Computed values

IrNiGeSi (Pmn21) / r²SCAN (remark: doubtful: it includes the strain energy of another functional's geometry) / formation energy from the elements: -0.49 eV per atom
VTaSe5 (No. 65) / GGA-PBEsol / formation energy from the elements: -0.15 eV per atom
GaInSeTe (No. 164) / optB86b-vdW / formation energy from the elements: -0.35 eV per atom
RuCo3GeSi3 (No. 146) / SevenNet-l3i5 (machine-learned potential) / formation energy from the elements: -0.51 eV per atom
Co2Si (No. 189) / MACE-MPA-0 (machine-learned potential) / formation energy from the elements: -0.35 eV per atom; vs lab value: Co2Si (Pnma): formation enthalpy = -123 kJ/mol (give or take 0.021, at 298 K, by Knudsen effusion mass spectrometry)
Al2GaSb2As (No. 156) / GGA-PBEsol / formation energy from the elements: -0.15 eV per atom
Co3Hf3GeSi2 (No. 174) / SevenNet-l3i5 (machine-learned potential) / formation energy from the elements: -0.78 eV per atom
CdGeN2 (No. 156) / PET-OMat-S (machine-learned potential) / formation energy from the elements: 0.28 eV per atom
PtTlCsCl3Br3 (No. 160) / GGA-PBE / formation energy from the elements: -0.99 eV per atom
SnInNb6 (No. 200) / revPBE (remark: doubtful: it includes the strain energy of another functional's geometry) / formation energy from the elements: -0.04 eV per atom
GaSc4N5 (No. 166) / GGA-PBE / formation energy from the elements: -1.52 eV per atom
NiIr3Si4 (No. 6) / SCAN (remark: doubtful: it includes the strain energy of another functional's geometry) / formation energy from the elements: -0.71 eV per atom
WMo4 (R-3m) / PET-OMAD-S (machine-learned potential) / formation energy from the elements: 0.40 eV per atom
Ti2CaBaO6 (No. 123) / MACE-MPA-0 (machine-learned potential) / formation energy from the elements: -3.23 eV per atom
ZrTiCo4Si4 (No. 12) / optB86b-vdW (remark: doubtful: it includes the strain energy of another functional's geometry) / formation energy from the elements: -0.72 eV per atom
Ba2LiNaSb2 (No. 189) / PBE+D3(BJ) / formation energy from the elements: -0.98 eV per atom
Mg3Cd2Se3Te2 (No. 160) / MACE-MPA-0 (machine-learned potential) / formation energy from the elements: -0.88 eV per atom
In5GaN6 (P31m) / r2SCAN+D3(BJ)-ATM / formation energy from the elements: -0.21 eV per atom
WNbTe4, ultrathin sheet / GGA-PBE / formation energy from the elements: -0.20 eV per atom
Al4As2NSb (No. 6) / GGA-PBEsol (remark: doubtful: it includes the strain energy of another functional's geometry) / formation energy from the elements: -0.37 eV per atom
MgCdSSe (No. 156) / GGA-PBE / formation energy from the elements: -0.98 eV per atom
CuNi (No. 65) / GGA-PBE (remark: doubtful: it includes the strain energy of another functional's geometry) / formation energy from the elements: 0.09 eV per atom
NbScBa2O6 (No. 123) / GGA-PBEsol / formation energy from the elements: -3.18 eV per atom
LaYSc2O6 (R32) / GGA-PBE / formation energy from the elements: -3.49 eV per atom
GaCuAsCl (No. 24) / MS2 (remark: doubtful: it includes the strain energy of another functional's geometry) / formation energy from the elements: -0.20 eV per atom
In2AgS4 (No. 139) / PET-OMat-S (machine-learned potential) / formation energy from the elements: 0.09 eV per atom
FeB (No. 62) / PET-OMat-S (machine-learned potential) / formation energy from the elements: -0.37 eV per atom; vs lab value: formation enthalpy = -0.369 eV/atom (orthorhombic)
Zn3Mg2O5 (No. 44) / MACE-MPA-0+D3(BJ) (machine-learned potential) / formation energy from the elements: -2.07 eV per atom
La7Rh3 (P63mc) / r²SCAN / formation energy from the elements: -0.58 eV per atom
WC-type NbN (P-6m2) / GGA-PBE / formation energy from the elements: -1.18 eV per atom; vs lab value: NbN (phase not stated): formation enthalpy = -236.4 kJ/mol (298.15 K)
FeMn5Ge2 (No. 38) / PET-OMat-S (machine-learned potential) / formation energy from the elements: -0.09 eV per atom
TiNi5 (F-43m) / r2SCAN+rVV10 / formation energy from the elements: -0.20 eV per atom